First-principles data

formula	space group	expt.	functional	volume [Å³/atom]
NiTiHfSi₃	Pm	-	PET-OMat-S (machine-learned potential)	15.0
GdAg2	I4/mmm	volume = 21.84 Å³/atom (diffraction)	r2SCAN meta-GGA	21.7
CaCu4P2	P2/m	-	r2SCAN meta-GGA	14.3
Sr₂NH (strontium nitride hydride)	Fd3̄m	-	DFT (PBEsol)	19.1